Simulation summary

formula & symmetry & system & theory & remark & result & experimental value \\
\hline
FePd$_2$Ni & P2/m & - & GGA-PBEsol & - & density of states within about 0.2 eV of the Fermi level 0.989 states/eV per atom; mean Fermi velocity 2.979 10⁵ m/s; spin polarisation near the Fermi level -69.62 %; largest spin moment on one atom 2.987 μB & - \\
Pd$_4$Cu$_3$Sn$_2$ & C2/m & +1% biaxial strain in the (100) plane & r²SCAN & - & density of states within about 0.2 eV of the Fermi level 0.273 states/eV per atom; energy relative to the unstrained cell 2.152 meV/atom; mean in-plane stress, positive in tension 2.376 GPa & - \\
CaFeSi$_2$ & Cmcm & - & r²SCAN & - & density of states within about 0.2 eV of the Fermi level 0.590 states/eV per atom; largest spin moment on one atom 1.781 μB & - \\
TaNbB$_3$ & Amm2 & +1% uniaxial strain along [010] & GGA-PBEsol & - & density of states within about 0.2 eV of the Fermi level 0.262 states/eV per atom; energy relative to the unstrained cell 1.106 meV/atom; uniaxial stress, positive in tension 4.078 GPa & - \\
Zr$_4$SnC$_2$Sb & P$\bar{6}$m2 & at 9 GPa & LDA & - & density of states within about 0.2 eV of the Fermi level 0.468 states/eV per atom & - \\
Zn2InSb2 & I4/mmm & -2.4% biaxial strain in the (110) plane & LDA (VWN) & - & density of states within about 0.2 eV of the Fermi level 0.363 states/eV per atom & - \\
Ag2IrCl6 & R-3 & - & LDA & - & density of states within about 0.2 eV of the Fermi level 0.843 states/eV per atom; shear modulus (Hill average) 12.62 GPa; Young's modulus (Hill average) 33.57 GPa; elastic constant C11 63.05 GPa; elastic constant C12 37.01 GPa; elastic constant C13 19.97 GPa & - \\
Mn$_2$IrAl$_2$B$_2$ & Cmmm & - & OFR2 & - & density of states within about 0.2 eV of the Fermi level 0.420 states/eV per atom; spin polarisation near the Fermi level 59.81 %; largest spin moment on one atom 0.588 μB & - \\
Sr$_2$PtCoSi$_2$ & P$\bar{4}$m2 & - & GGA-PBEsol & - & density of states within about 0.2 eV of the Fermi level 0.498 states/eV per atom; shear modulus (Hill average) 29.13 GPa; Young's modulus (Hill average) 68.52 GPa; elastic constant C11 109.3 GPa; elastic constant C12 28.40 GPa; elastic constant C13 21.15 GPa & - \\
SrNiCoSn$_2$ & P4/nmm & +1% biaxial strain in the (001) plane, other dimensions held & r²SCAN & - & density of states within about 0.2 eV of the Fermi level 0.849 states/eV per atom; energy relative to the unstrained cell 1.978 meV/atom; mean in-plane stress, positive in tension 1.730 GPa & - \\
MnPd$_3$Zn$_4$ & P4/mmm & - & LDA & - & density of states within about 0.2 eV of the Fermi level 0.395 states/eV per atom; spin polarisation near the Fermi level -21.23 %; largest spin moment on one atom 2.833 μB & - \\
rock-salt InP & Fm$\bar{3}$m & at 1 GPa & rSCAN & - & density of states within about 0.2 eV of the Fermi level 0.494 states/eV per atom; mean Fermi velocity 7.186 10⁵ m/s & - \\
TiRhCoGa & F$\bar{4}$3m & - & WC & not the ground state & density of states within about 0.2 eV of the Fermi level 0.588 states/eV per atom; mean Fermi velocity 2.633 10⁵ m/s; spin polarisation near the Fermi level 42.87 %; largest spin moment on one atom 0.731 μB & - \\
Mo$_3$B$_2$ & P4/mbm & - & HSE & - & density of states within about 0.2 eV of the Fermi level 0.383 states/eV per atom & - \\
Ni$_4$AgAl$_5$ & P4/mmm & - & r²SCAN & doubtful & density of states within about 0.2 eV of the Fermi level 0.355 states/eV per atom & - \\
Fr2AgCl6 & Fm-3m & at 6 GPa & GGA-PBEsol & - & density of states within about 0.2 eV of the Fermi level 0.269 states/eV per atom & - \\
LaIr2GeSi & I4mm & - & LDA (VWN) & - & density of states within about 0.2 eV of the Fermi level 0.376 states/eV per atom & - \\
B2 TiCo & Pm-3m & - & GGA-PBEsol & - & density of states within about 0.2 eV of the Fermi level 1.181 states/eV per atom; mean Fermi velocity 3.217 10⁵ m/s; spin polarisation near the Fermi level 7.10 %; largest spin moment on one atom 0.693 μB & - \\
PbHgSe$_2$ & Amm2 & at 4 GPa & SCAN & - & density of states within about 0.2 eV of the Fermi level 0.276 states/eV per atom; mean Fermi velocity 4.855 10⁵ m/s & - \\
In$_2$B$_2$NAs$_3$ & Amm2 & - & AM05 & doubtful & density of states within about 0.2 eV of the Fermi level 0.389 states/eV per atom & - \\
PdNb$_2$Se$_6$ & C2/m & -0.75% biaxial strain in the (100) plane & rev-vdW-DF2 & - & density of states within about 0.2 eV of the Fermi level 0.535 states/eV per atom; energy relative to the unstrained cell 0.600 meV/atom; mean in-plane stress, positive in tension -0.537 GPa & - \\
Nb3P4 & Immm & - & GGA-PBEsol & - & density of states within about 0.2 eV of the Fermi level 0.433 states/eV per atom & - \\
Hf$_4$MgC$_2$As & P$\bar{6}$m2 & - & rMS-RPBEl & - & density of states within about 0.2 eV of the Fermi level 0.571 states/eV per atom & - \\
Pd4AuCuSn4 & Pm & +3.6% uniaxial strain along [010], other dimensions held & r2SCAN+SOC & - & density of states within about 0.2 eV of the Fermi level 0.339 states/eV per atom & - \\
W$_4$IrPt$_3$ & Fmm2 & - & SG4 & - & density of states within about 0.2 eV of the Fermi level 0.549 states/eV per atom & - \\
TiNi$_6$As & P4/mmm & on the lattice of TiNi6Sb & r²SCAN & - & density of states within about 0.2 eV of the Fermi level 0.599 states/eV per atom & - \\
V$_6$AlSn & Pm$\bar{3}$ & - & HSE & doubtful: the cells may be in different spin or electronic states, so their differences needn't come from the stated change & density of states within about 0.2 eV of the Fermi level 0.384 states/eV per atom & - \\
1T-TiTe$_2$ & - & -2% biaxial strain in the (11-20) plane & optB88-vdW & - & density of states within about 0.2 eV of the Fermi level 0.492 states/eV per atom; mean Fermi velocity 3.720 10⁵ m/s; energy relative to the unstrained cell 5.201 meV/atom; mean in-plane stress, positive in tension -1.623 GPa & - \\
HfAgSiAs & P4/nmm & - & SOGGA & - & density of states within about 0.2 eV of the Fermi level 0.217 states/eV per atom & - \\
LaFeO$_3$ & Imma & -1.6% biaxial strain in the (001) plane & r²SCAN & - & density of states within about 0.2 eV of the Fermi level 0.237 states/eV per atom; spin polarisation near the Fermi level -18.37 %; largest spin moment on one atom 3.959 μB; energy relative to the unstrained cell 5.692 meV/atom; mean in-plane stress, positive in tension -4.403 GPa & unstrained LaFeO3 (orthorhombic perovskite, Pnma): ordered moment 4.6 μB (for Fe) \\
Fe$_2$Si & P$\bar{3}$m1 & - & GGA-PBEsol & - & density of states within about 0.2 eV of the Fermi level 0.584 states/eV per atom; spin polarisation near the Fermi level 52.54 %; largest spin moment on one atom 2.520 μB; magnetocrystalline anisotropy (positive for an easy axis) -0.040 meV/atom; magnetocrystalline anisotropy per volume (positive for an easy axis) -0.623 MJ/m³; orbital moment of the most magnetic element 0.015 μB & - \\
WNiGa & Cmmm & - & GGA-PBEsol & doubtful: the average over energy may be far from the value at the Fermi level itself, and can even change the other way & density of states within about 0.2 eV of the Fermi level 0.612 states/eV per atom & - \\